First-principles data

We ran GGA-PBEsol on Na substituting for La in rhombohedral LaAlO3 in R-3c (1 in 8) and found that its calculated widest gap in the density of states around E_F is 4.014 eV and its calculated energy gap between occupied and unoccupied states is 0.000 eV. In experiments on undoped LaAlO3 (perovskite, R-3c), the band gap is 5.6 eV. When a neutral Pd interstitial in Cs2IrPdO6 in P-3m1 (30-atom cell) is calculated with HSE06 (remark: not the ground state), the calculated widest gap in the density of states around E_F is 0.628 eV, the calculated energy gap between occupied and unoccupied states is 0.209 eV, the total spin magnetic moment of the cell is 9 μB and the largest local magnetic moment (spin contribution) is 1.188 μB. When a neutral As vacancy (site 4 of 4) in Al7P3As4 in R3m (42-atom cell) is calculated with r²SCAN (remark: doubtful), the calculated widest gap in the density of states around E_F is 0.797 eV. We ran HSE06 on a selenium-for-iodine substitution in a sheet of RhClI2 (1 out of 16) and found that its calculated widest gap in the density of states around E_F is 1.614 eV, its calculated energy gap between occupied and unoccupied states is 1.614 eV, its total spin magnetic moment of the cell is 1 μB and its largest local magnetic moment (spin contribution) is 0.497 μB. When Zn3Mo2O9 in P21/m, no. 11 is calculated with SOGGA11-X, the calculated widest gap in the density of states around E_F is 6.978 eV and the calculated energy gap between occupied and unoccupied states is 6.978 eV. We ran DD-RSH-CAM on Mg2SnSiN4 in P2221, no. 17 and found that its calculated widest gap in the density of states around E_F is 3.947 eV and its calculated energy gap between occupied and unoccupied states is 3.947 eV. We ran GGA-PBEsol on a neutral Bi vacancy (site 1 of 2) in CsRbMg2Bi2 in P4mm (24-atom cell) (remark: doubtful) and found that its calculated widest gap in the density of states around E_F is 0.417 eV. We ran r²SCAN on a zirconium-for-yttrium substitution in YCu2BiO2Se2 in P4mm, no. 99 (1 out of 4) (remark: doubtful: the moment doesn't fit the electron count, so bands are partly filled on this k-mesh) and found that its calculated widest gap in the density of states around E_F is 0.846 eV and its calculated energy gap between occupied and unoccupied states is 0.000 eV. We ran HSE06 on an iridium-for-cobalt substitution (site 1 of 2) in Ca3Co2O6 in R-3c, no. 167 (1 out of 8) and found that its calculated widest gap in the density of states around E_F is 1.492 eV, its calculated energy gap between occupied and unoccupied states is 1.363 eV, its total spin magnetic moment of the cell is 12 μB and its largest local magnetic moment (spin contribution) is 3.088 μB. Experimentally, Ca3Co2O6 (R-3c) has a band gap of 1.35 eV (film, UV-visible absorption). We ran r²SCAN+D3(BJ)-ATM on a neutral lithium interstitial in Ga2AlB5N8 in Pm, no. 6 (supercell of 32 atoms) and found that its calculated widest gap in the density of states around E_F is 2.382 eV and its calculated energy gap between occupied and unoccupied states is 0.912 eV. When a niobium-for-aluminum substitution (6-fold site) in θ-Al2O3 in C2/m, no. 12 (1 out of 12) is calculated with r²SCAN, the calculated widest gap in the density of states around E_F is 3.328 eV and the calculated energy gap between occupied and unoccupied states is 0.804 eV. Measurements on undoped Al2O3 (θ, C2/m) find a band gap of 7.4 eV. We ran HSE06 on a neutral missing gallium atom in HgGaAlS3Se in P1, no. 1 (supercell of 35 atoms) and found that its calculated widest gap in the density of states around E_F is 1.336 eV, its calculated energy gap between occupied and unoccupied states is 0.842 eV, its total spin magnetic moment of the cell is 1 μB and its largest local magnetic moment (spin contribution) is 0.462 μB. We ran HSE06 on a barium-for-yttrium substitution in YGaAl6N8 in P-42m, no. 111 (1 out of 4) and found that its calculated widest gap in the density of states around E_F is 2.555 eV, its calculated energy gap between occupied and unoccupied states is 0.476 eV, its total spin magnetic moment of the cell is 1 μB and its largest local magnetic moment (spin contribution) is 0.170 μB. When CdHgZn3Te5 in P1, no. 1 is calculated with r²SCAN+SOC, the calculated widest gap in the density of states around E_F is 0.796 eV and the calculated energy gap between occupied and unoccupied states is 0.796 eV. We ran HSE06 on a neutral missing tellurium atom (site 3 of 3) in Cd3SeTe2 in P2, no. 3 (supercell of 24 atoms) and found that its calculated widest gap in the density of states around E_F is 1.566 eV and its calculated energy gap between occupied and unoccupied states is 1.566 eV. We ran CAM-B3LYP on BeGeSb2 in I-42d, no. 122 and found that its calculated widest gap in the density of states around E_F is 2.912 eV and its calculated energy gap between occupied and unoccupied states is 2.912 eV. We ran HSE06 on Na2Li2CaBi2 in R-3m, no. 166 and found that its calculated widest gap in the density of states around E_F is 0.904 eV and its calculated energy gap between occupied and unoccupied states is 0.904 eV. When a selenium-for-copper substitution in chalcopyrite CuBS2 (1 out of 8) is calculated with r²SCAN+rVV10, the calculated widest gap in the density of states around E_F is 0.961 eV and the calculated energy gap between occupied and unoccupied states is 0.207 eV. Experimentally, undoped CuBS2 (I-42d) has a band gap of 3.61 eV (powder, UV-Vis diffuse reflectance). When a lead-for-tellurium substitution (site 1 of 5) in Ga7Te10 in R32, no. 155 (1 out of 20) is calculated with HSE06, the calculated widest gap in the density of states around E_F is 0.737 eV and the calculated energy gap between occupied and unoccupied states is 0.704 eV. We ran r²SCAN on a magnesium-for-tantalum substitution in Ta2O5 in Cmmm, no. 65 (1 out of 8) and found that its calculated widest gap in the density of states around E_F is 1.540 eV and its calculated energy gap between occupied and unoccupied states is 0.000 eV. In experiments on Ta2O5 (phase not stated), the band gap is 4.0 eV (n-type). When a nanosheet of ordered Hf0.6Zr0.4Se2 is calculated with HSEsol, the calculated widest gap in the density of states around E_F is 1.017 eV and the calculated energy gap between occupied and unoccupied states is 1.017 eV. We ran GW (G0W0@r²SCAN) on TaNbO5 in P2/m and found that its calculated widest gap in the density of states around E_F is 3.006 eV and its calculated energy gap between occupied and unoccupied states is 3.006 eV. When monoclinic Ag2CO3 is calculated with r²SCAN+rVV10, the calculated widest gap in the density of states around E_F is 0.783 eV and the calculated energy gap between occupied and unoccupied states is 0.783 eV. As measured, it has a band gap of 2.36 eV (monoclinic, powder, UV-vis diffuse reflectance). When a neutral missing lanthanum atom in double perovskite LiLa2MoO6 (supercell of 40 atoms) is calculated with HSE06, the calculated widest gap in the density of states around E_F is 2.265 eV, the calculated energy gap between occupied and unoccupied states is 1.629 eV, the total spin magnetic moment of the cell is 1 μB and the largest local magnetic moment (spin contribution) is 0.526 μB.